First-principles data

Calculations on ordered Mg0.5Zn0.5O (R3m) (under biaxial strain of -2.4% in the (0001) plane) with DFT-PBEsol yield a theoretical band gap of 1.63 eV. Measurements on Mg0.5Zn0.5O (alloy) find a band gap of 4.5 eV (film, metastable solid solution).

With HSEsol, we obtain for ordered MoS1.5Se0.5 (P3m1) (-1.5% uniaxial deformation along [1-100]) a theoretical band gap of 1.21 eV. Measurements on MoS1.5Se0.5 (alloy, P63/mmc) find an optical gap of 1.79 eV (1 layer, photoluminescence).